Computed values

[WC] ordered MnS0.8Se0.2 (#8) (remark: not the ground state): density of states within about 0.2 eV of the Fermi energy = 0.312 states/eV per atom, spin polarization near the Fermi level = -65.35 %, maximum atom-resolved spin moment = 4.706 Bohr magnetons
[HSE06] HfSeH2 (#160): calculated energy band gap = 1.13 eV
[DD-r2SCANH] Mg3BN3 (#176): calculated energy band gap = 3.97 eV
[r2SCAN] PbRuF6 (#148), on the lattice of PbMnF6: magnetic moment = 0.25 μB/atom
[HSE06] wurtz-kesterite Ag2ZnSiS4, -3% uniaxial strain along [001], other dimensions held (remark: without LO-TO splitting): highest optical phonon frequency at Γ = 541 cm-1
[HSE12] Mn2FeGa (#216), -1% biaxial strain in the (001) plane: magnetic moment = 2.90 μB/atom [measured: unstrained Mn2FeGa (tetragonal Heusler (D0_22-type), I4/mmm): saturation moment per atom 0.1775 μB (5 K, magnetometry)]
[PBEsol] CdHgZn2Se3Te (#1): hole effective mass (harmonic mean over directions) = 0.088 m₀, Voigt–Reuss–Hill shear modulus = 20.11 GPa, Young's modulus (Voigt–Reuss–Hill average) = 53.71 GPa, ω_max(Γ) of the simulation cell = 213.4 cm-1, energy of mixing ΔE_mix (reference states: Cd2Zn2Se3Te and Hg2Zn2Se3Te, both in space group C2) = 0.380 meV/atom, Poisson's ratio νH in the Hill approximation = 0.335
[MS1] Sc4S (#166): E_f = -0.72 eV/atom
[r2SCAN] YCoNiB2 (#119): calculated energy band gap = 0.00 eV
[HSE06] Cd4BeSe2Te3 (#44): theoretical density = 5.540 g/cm^3, average nearest-neighbor distance = 2.650 Å, lattice constant a = 4.355 Å, b-axis length = 4.356 Å, unit-cell edge length c = 31.59 Å, average Be-site bond length (4 nearest neighbors) = 2.525 Å
[LDA] IrRu (#166): calculated energy band gap = 0.00 eV
[rVV10] ZrTiHfS6 (Cm): E_f = -1.60 eV/atom